DFT results

Crystal & Symmetry & Functional & Result & measured \\
\hline
NbVO$_{5}$ & Pnma & HSE06 hybrid DFT & calculated min. direct gap 3.31 eV & - \\
MgCdIn$_{2}$I$_{6}$ & P2$_{1}$/m & HSE06 hybrid DFT & calculated min. direct gap 2.51 eV & - \\
LaAgO$_{2}$ & R$\bar{3}$m & r2SCAN meta-GGA & calculated min. direct gap 3.45 eV & - \\
Na2TiTeO6 & R3 & HSE06 hybrid DFT & calculated min. direct gap 4.51 eV & - \\
CdSnO$_{2}$(OH)$_{2}$ & C2/m & HSE06 hybrid DFT & calculated min. direct gap 3.54 eV & - \\
Ba$_{3}$MoO$_{6}$ & P2$_{1}$/c & r2SCANh & calculated min. direct gap 3.49 eV; calculated fundamental gap including spin–orbit effects 3.36 eV; ρ 5.98 g/cm3; signed distance to the hull of all other phases (positive above) 24 meV per atom & - \\
K2BaGeTe4 & P-421c & HSE06 hybrid DFT & calculated min. direct gap 1.40 eV; calculated fundamental gap including spin–orbit effects 1.29 eV & - \\
Ra2MgMoO6 & Fm-3m & HSE06 hybrid DFT & calculated min. direct gap 3.51 eV & - \\
TiV4MoO9 & P-3 & HSE06 hybrid DFT & calculated min. direct gap 1.56 eV; ρ 5.26 g/cm3; signed distance to the hull of all other phases (positive above) 33 meV per atom & - \\
MgZnSi$_{2}$P$_{4}$ & I$\bar{4}$ & LAK & calculated min. direct gap 2.05 eV & - \\
tetragonal BiOBr & P4/nmm & HSE06 hybrid DFT & calculated min. direct gap 3.34 eV; calculated fundamental gap including spin–orbit effects 2.71 eV & smallest direct gap 3.0 eV (293 K, optical absorption), band gap 2.64 eV (PbFCl type) \\
Mg$_{2}$HfTiN$_{4}$ & C2/c & r2SCAN+rVV10 & calculated min. direct gap 1.00 eV & - \\
In$_{2}$SiO$_{4}$F$_{2}$ & Pnma & HSE06 hybrid DFT & calculated min. direct gap 4.73 eV; calculated fundamental gap including spin–orbit effects 4.46 eV & - \\
KNaLi$_{2}$Ge$_{12}$P$_{12}$ & Pm & HSE06 hybrid DFT & calculated min. direct gap 1.53 eV & - \\
Ag2SnSe2S & Cmc21 & HSE06 hybrid DFT & calculated min. direct gap 0.88 eV; calculated fundamental gap including spin–orbit effects 0.80 eV & - \\
MgSi$_{2}$B$_{12}$ & Pbam & HSEsol & calculated min. direct gap 2.57 eV; ρ 2.51 g/cm3; signed distance to the hull of all other phases (positive above) 26 meV per atom & - \\
CuMgTeI & P$\bar{4}$2$_{1}$m & HSE06 hybrid DFT & calculated min. direct gap 2.70 eV; ρ 4.55 g/cm3 & - \\
BaSrZnTeO6 & P4/nmm & HSE06 hybrid DFT & calculated min. direct gap 2.99 eV; calculated fundamental gap including spin–orbit effects 2.99 eV & - \\
WO$_{3}$ & P$\bar{4}$2$_{1}$m & HSE06 hybrid DFT & calculated min. direct gap 3.37 eV & WO3 (P21/c): smallest direct gap 3.5 eV (direct optical gap, photoelectrochemical) \\
β-Zn(OH)Cl & - & HSE06 hybrid DFT & calculated min. direct gap 5.34 eV & - \\
Na$_{2}$NbI$_{6}$ & R$\bar{3}$ & HSE06 hybrid DFT & calculated min. direct gap 1.14 eV; calculated fundamental gap including spin–orbit effects 1.09 eV & - \\
MgCd$_{2}$BeS$_{4}$ & Pmn2$_{1}$ & HSE06 hybrid DFT & calculated min. direct gap 3.26 eV; calculated fundamental gap including spin–orbit effects 3.26 eV; ρ 3.73 g/cm3; signed distance to the hull of all other phases (positive above) 37 meV per atom & - \\
PoO2 & Fm-3m & HSE06 hybrid DFT & calculated min. direct gap 4.19 eV & - \\
wurtzite-stannite Cu$_{2}$MgSiSe$_{4}$ & - & HSE06 hybrid DFT & calculated min. direct gap 2.15 eV; calculated fundamental gap including spin–orbit effects 2.11 eV & - \\
In4SiS8 & F-43m & r2SCAN meta-GGA & calculated min. direct gap 0.40 eV & - \\
MgTe & P4/nmm & HSE06 hybrid DFT & calculated min. direct gap 2.58 eV; calculated fundamental gap including spin–orbit effects 2.38 eV & MgTe (F-43m): band gap 3.5 eV (quoted in the Experimental column of Table 1); MgTe (phase not stated): band gap 3.49 eV \\
Ca$_{2}$ZnMn$_{2}$(CN$_{2}$)$_{5}$ & C2/m & r2SCANh & calculated min. direct gap 3.72 eV; ρ 3.05 g/cm3; signed distance to the hull of all other phases (positive above) 29 meV per atom & - \\
AgS & Pnnm & HSE06 hybrid DFT & calculated min. direct gap 1.69 eV; calculated fundamental gap including spin–orbit effects 1.39 eV & - \\
Zn$_{4}$SeS$_{3}$ & P3m1 & HSE06 hybrid DFT & calculated min. direct gap 2.84 eV; calculated fundamental gap including spin–orbit effects 2.71 eV & - \\
ScAl3O6 & Pna21 & HSE06 hybrid DFT & calculated min. direct gap 6.98 eV; ρ 3.76 g/cm3; signed distance to the hull of all other phases (positive above) 33 meV per atom & - \\
NaPbLaIr$_{6}$B$_{7}$N$_{7}$Te$_{12}$ & P3 & HSE06 hybrid DFT & calculated min. direct gap 0.39 eV & - \\
SrBi$_{2}$O$_{4}$ & P2$_{1}$/m & r2SCAN+rVV10 & calculated min. direct gap 2.05 eV & - \\